First-principles data

1. PdCu4Zn5 in P4/mmm, (110) surface, 6.3 Å film: HSE06 calculated energy band gap 0.00 eV
2. MgGa2Al2 in I4/mmm: HISS calculated energy band gap 0.00 eV
3. AlP3(0001) in R-3m, 9.1 Å film: r2SCAN+rVV10 calculated energy band gap 0.74 eV
4. LiAgPbMnCl6 in R3: r2SCAN+rVV10 calculated energy band gap 3.11 eV
5. aluminium diboride (AlB2), slab model of the (10-11) surface, about 10 Å thick, with Mn for the outermost Al: PBEsol calculated energy band gap 0.00 eV
6. iron germanium telluride (Fe3GeTe2) in P6_3/mmc, two-dimensional crystal, 2 layers: rVV10 calculated energy band gap 0.00 eV
7. CaAu2GaAl, slab model of the (100) surface, about 8 Å thick, with In for the outermost Al: HSEsol+SOC calculated energy band gap 0.00 eV
8. RaCd2As2 in P-3m1, (11-20) surface, 9.1 Å film: HSE06 calculated energy band gap 0.91 eV
9. GaAlBAs3 in Imm2, (010) surface, 11.3 Å film: PBEsol calculated energy band gap 0.00 eV
10. Ti5In in Amm2: HSE06 calculated energy band gap 0.00 eV
11. strontium zincate (SrZnO2) in Pnma, (100) surface plane, 5.8 Å film: HSE06 (remark: doubtful: the cells may differ in a second way, such as a distortion that only some of them made, so their differences needn't come from the stated change) calculated energy band gap 2.98 eV; vs measured: SrZnO2 (Pnma): band gap = 3.95 eV (nanostructure, optical absorption edge)
12. Ti2Rh8ZnIn3Ga2 in I4/mmm: PBEsol calculated energy band gap 0.00 eV
13. Ti2Ru3Al in P4/mmm: HSE06 calculated energy band gap 0.00 eV
14. HfZr2Cu(110) in P4/mmm, 4.4 Å film: HISS calculated energy band gap 0.00 eV
15. FePd3(11-20) in R-3m, 4.1 Å film: PBEsol+DMFT calculated energy band gap 0.00 eV; vs measured: bulk FePd3 (Pm-3m): band gap = 0 eV (a metal, no gap)
16. BaMgAl2Si in Imm2, (010) surface, 9.2 Å film: HSE06 calculated energy band gap 0.00 eV
17. YWC2 in Pnma: HSE12s+SOC calculated energy band gap 0.00 eV
18. CsLiPbSe2(001) in C2/m, 9.8 Å film: r2SCAN calculated energy band gap 1.87 eV
19. BaPb3(0001) in R-3m, 14.3 Å film: HSE06 calculated energy band gap 0.00 eV; vs measured: bulk BaPb3 (R-3m): band gap = 0 eV (a metal, no gap)
20. HfFeB4 in Cmmm, (110) surface, 11.1 Å film: HSE06 calculated energy band gap 0.00 eV
21. AgGaSTe(010) in Cc, 8.4 Å film: HSE06 calculated energy band gap 2.25 eV
22. SrPuO4(11-20) in R-3m, 7.8 Å film: HSE06 (remark: doubtful) calculated energy band gap 1.24 eV
23. Cu2HgSiSeTe3 in Cm, (010) surface, 12.8 Å film: HSEsol (remark: doubtful: the cells may differ in a second way, such as a distortion that only some of them made, so their differences needn't come from the stated change) calculated energy band gap 1.09 eV
24. LaAu2Ag2(100) in I4/mmm, 10.0 Å film: optB88-vdW calculated energy band gap 0.00 eV
25. Li2TlAsS4(100) in I-42m, 16.5 Å film: r2SCAN+SOC calculated energy band gap 1.83 eV
26. ordered Mo0.25W0.75 in Fm-3m: r2SCAN calculated energy band gap 0.00 eV
27. TiV5(100) in Cmmm, 4.3 Å film: HSE06 calculated energy band gap 0.00 eV
28. TiCo4Ge6, slab model of the (100) surface, about 9 Å thick (on the ordered crystal's own axes), with Ir for the outermost Co: HSE06 calculated energy band gap 0.00 eV
29. Mn3Fe2Co, slab model of the (010) surface, about 8 Å thick (on the ordered crystal's own axes), with Pt for the outermost Mn: HSE06 calculated energy band gap 0.00 eV
30. NaIO3 in Pnma: r2SCAN calculated energy band gap 4.19 eV
31. SnMoS3Se in C2/m: v2-sregTM calculated energy band gap 0.00 eV
32. NiHfAs2, (100) film, about 10 Å thick (on the ordered crystal's own axes), with P for the outermost As: HSE06 calculated energy band gap 0.00 eV